SevenNet-l3i5 (machine-learned potential) run on ordered Ge0.875Sn0.125 [P3m1], biaxially strained by -1.5% in the (0001) plane (remark: without LO-TO splitting) finished: highest-frequency Γ mode without LO–TO splitting = 229 cm^-1; vs experiment: Ge0.875Sn0.125 (alloy, diamond cubic, biaxially strained, Fd-3m): highest zone-centre phonon = 291.1 cm⁻¹ (film, 300 K, Raman spectroscopy)
MACE-MPA-0 (machine-learned potential) run on NbPb2ScO6 [P4/mmm] (remark: without LO-TO splitting) finished: highest-frequency Γ mode without LO–TO splitting = 715 cm^-1
SevenNet-0 (machine-learned potential) run on Mg2ZnO3 [P-3m1] (remark: without LO-TO splitting) finished: highest-frequency Γ mode without LO–TO splitting = 594 cm^-1
PET-MAD-S 1.6 (machine-learned potential) run on rhombohedral Bi [R-3m], (0001)-plane biaxial strain: +1.5%, cell clamped out of plane (remark: without LO-TO splitting) finished: highest-frequency Γ mode without LO–TO splitting = 107 cm^-1; vs experiment: unstrained Bi (A7, R-3m): highest zone-centre phonon = 2.9 THz (A1g mode, pump-probe coherent phonon)
LDA run on InTlAsI [Fmmm] (remark: without LO-TO splitting) finished: highest-frequency Γ mode without LO–TO splitting = 211 cm^-1
PBE run on ordered In0.5Ga0.5P0.5Sb0.5 [P3m1] (remark: without LO-TO splitting) finished: highest-frequency Γ mode without LO–TO splitting = 312 cm^-1
PBE run on ordered Si0.5Ge0.5 [Pmma] (remark: without LO-TO splitting) finished: highest-frequency Γ mode without LO–TO splitting = 470 cm^-1; vs experiment: Si0.5Ge0.5 (diamond-type random alloy, Fd-3m): highest zone-centre phonon = 490 cm⁻¹ (film, 300 K, Raman scattering)
PBE+D4 run on Al3As2Sb [I-4m2] (remark: without LO-TO splitting) finished: highest-frequency Γ mode without LO–TO splitting = 372 cm^-1
SevenNet-l3i5 (machine-learned potential) run on Hf3Mg2O8 [P6_3mc] (remark: without LO-TO splitting) finished: highest-frequency Γ mode without LO–TO splitting = 653 cm^-1
MACE-MPA-0+D3(BJ) (machine-learned potential) run on Bi2Se2Te, isolated sheet, +1% in-plane biaxial strain (remark: without LO-TO splitting) finished: highest-frequency Γ mode without LO–TO splitting = 196 cm^-1
PET-OMat-S (machine-learned potential) run on CrCuRbN2 [P-4m2] (remark: without LO-TO splitting) finished: highest-frequency Γ mode without LO–TO splitting = 508 cm^-1
r²SCAN run on CrOF, isolated sheet (remark: without LO-TO splitting) finished: highest-frequency Γ mode without LO–TO splitting = 651 cm^-1
GFN1-xTB (tight binding) run on SnSi2Ge3 [I-4m2] (remark: without LO-TO splitting) finished: highest-frequency Γ mode without LO–TO splitting = 340 cm^-1
PBE run on Al2PN [P-4m2] (remark: without LO-TO splitting) finished: highest-frequency Γ mode without LO–TO splitting = 508 cm^-1
PET-OMAD-S (machine-learned potential) run on Ta3VC4 [Pmmm] (remark: without LO-TO splitting) finished: highest-frequency Γ mode without LO–TO splitting = 739 cm^-1
PBEsol run on NiAs-type CoS [P6_3/mmc] (remark: without LO-TO splitting) finished: highest-frequency Γ mode without LO–TO splitting = 320 cm^-1
PET-OMAD-S (machine-learned potential) run on MoNb [Cmmm], +0.75% shear, axes [010] and [100] (remark: without LO-TO splitting) finished: highest-frequency Γ mode without LO–TO splitting = 236 cm^-1
PBE run on PbSi2N4 [I-42d], on the lattice of GeSi2N4 (remark: without LO-TO splitting) finished: highest-frequency Γ mode without LO–TO splitting = 991 cm^-1
MACE-MPA-0 (machine-learned potential) run on LuLaO3 [P3m1], biaxially strained by -1.2% in the (0001) plane (remark: without LO-TO splitting) finished: highest-frequency Γ mode without LO–TO splitting = 505 cm^-1
SevenNet-l3i5 (machine-learned potential) run on TiZrHfN3 [P3m1] (remark: without LO-TO splitting) finished: highest-frequency Γ mode without LO–TO splitting = 551 cm^-1
r²SCAN run on SnZrS4, isolated sheet, in-plane uniaxial ε = +0.8%, ⊥ shortest lattice translation (remark: without LO-TO splitting) finished: highest-frequency Γ mode without LO–TO splitting = 351 cm^-1
PBE run on Sn4Cu2AuNi [P3m1] (remark: without LO-TO splitting) finished: highest-frequency Γ mode without LO–TO splitting = 236 cm^-1
PBEsol run on Cd4Pt [Ccce] (remark: without LO-TO splitting) finished: highest-frequency Γ mode without LO–TO splitting = 177 cm^-1
PBEsol run on Ga3P2As [Imm2] (remark: without LO-TO splitting) finished: highest-frequency Γ mode without LO–TO splitting = 370 cm^-1
PET-MAD-S 1.6 (machine-learned potential) run on TiWO5 [I4mm] (remark: without LO-TO splitting) finished: highest-frequency Γ mode without LO–TO splitting = 1023 cm^-1
SevenNet-l3i5 (machine-learned potential) run on AlRuCo [F-43m] (remark: without LO-TO splitting) finished: highest-frequency Γ mode without LO–TO splitting = 342 cm^-1
SevenNet-0+D3(BJ) (machine-learned potential) run on Sc2GeSiO7 [Cm] (remark: without LO-TO splitting) finished: highest-frequency Γ mode without LO–TO splitting = 1054 cm^-1
PBEsol run on rock-salt CrN [Fm-3m] (remark: not the ground state; without LO-TO splitting) finished: highest-frequency Γ mode without LO–TO splitting = 286 cm^-1; vs experiment: CrN (Fm-3m): highest zone-centre phonon = 403 cm⁻¹ (film, 300 K, far-infrared ellipsometry)
r²SCAN run on NiRu [P4/mmm], +4.5% shear, axes [001] and [100] (remark: without LO-TO splitting) finished: highest-frequency Γ mode without LO–TO splitting = 253 cm^-1
SevenNet-l3i5 (machine-learned potential) run on Li2SbNbS6 [R3] (remark: without LO-TO splitting) finished: highest-frequency Γ mode without LO–TO splitting = 368 cm^-1
PBE run on ordered Mg0.5Zn0.5Sn2O5 [Amm2] (remark: without LO-TO splitting) finished: highest-frequency Γ mode without LO–TO splitting = 706 cm^-1
MACE-MPA-0 (machine-learned potential) run on SrHg [Pm-3m] (remark: without LO-TO splitting) finished: highest-frequency Γ mode without LO–TO splitting = 76 cm^-1